DFT results

PET-OMAD, Reuss's bound at 300 K, on a structure that the potential relaxed and DFT didn't gives zinc-blende BP (space group F-43m) a bulk modulus K of 155 GPa. In experiments on it, the bulk modulus is 179 GPa (cubic zinc-blende, single crystal, 300 K, single-crystal synchrotron XRD in diamond anvil cell).